Computed values

| compound | symmetry | system | expt. | theory | remark | result |
|---|---|---|---|---|---|---|
| LaMoAl$_4$ | Pmma, #51 | - | - | GGA-PBEsol | - | density of electronic states g(E) within roughly 0.4 eV on either side of the Fermi level 0.523 states/eV per atom |
| BaZnInGa$_2$ | Imm2, #44 | - | - | r2SCAN+SOC | - | density of electronic states g(E) within roughly 0.2 eV on either side of the Fermi level 0.347 states/eV per atom |
| Li$_7$NbO$_6$ | R3, #146 | (11-20) in-plane biaxial strain of +1% | - | MACE-MPA-0 (machine-learned potential) | - | atomic volume 10 Å³/atom |
| Sc$_6$WO$_{12}$ | R-3, #148 | uniaxially strained by -1% along [1-100] | - | SCAN0 | - | theoretical bandgap energy 5.7 eV |
| KTaO3 | Pm-3m | started as Pm-3m | bulk modulus = 235 GPa (cubic perovskite, adiabatic) | SevenNet-0+D3(BJ) (machine-learned potential) | - | bulk modulus 191 GPa |
| C$_{16}$H$_{24}$Cl$_4$CuN$_2$ | C2, #5 | - | - | HSE06+D3 | - | magnetization M 0.0 Bohr magnetons per atom |
| Ti$_{10}$PdPt | C2/m, #12 | - | - | PET-OMAD-S (machine-learned potential) | - | Hill shear modulus 23.67 GPa; Hill-averaged Young's modulus 66.55 GPa; Poisson's ratio (Voigt–Reuss–Hill average) 0.406; aggregate compressional wave velocity V$_P$ 4.697 km s⁻¹; polycrystalline shear wave velocity 1.869 km s⁻¹; Debye temperature from elastic constants 250.5 K |
| HZO (HfZrO$_4$) | P2$_1$/c, #14 | - | Hf0.5Zr0.5O2 (ferroelectric orthorhombic, Pca21): static permittivity = 40 (film, 10 nm, C-V measurement) | GGA-PBEsol | - | static relative permittivity 31 |
| Y$_2$Co$_5$P$_2$ | P4/mmm, #123 | (001) in-plane biaxial strain of +1.5% | - | SevenNet-0 (machine-learned potential) | - | strain energy E$_s$ -2.322 meV per atom; half-trace of the in-plane stress tensor (compression negative) -1.497 GPa |
| FeSi-type ZrSb | - | - | - | PBEsol+SOC | doubtful: it includes the strain energy of another functional's geometry | E$_{form}$ -0.8 eV per atom |
| Co$_2$Pt$_2$NiAl | C2/m, #12 | - | - | GGA-PBEsol | - | magnetization M 0.6 Bohr magnetons per atom |
| MnH2 (manganese dihydride) | I4/mmm | - | - | HSE06+SOC | not the ground state | theoretical bandgap energy 0.0 eV |